AlB2-type TaB2 (P6/mmm) by LAK -> elastic stiffness constant C33 441 GPa, elastic stiffness constant C44 212 GPa, elastic stiffness constant C66 234 GPa
rocksalt MnO (No. 225) by PBE -> V/N 10.9 A^3/atom; vs experimental value: volume = 10.99 Å³/atom (diffraction)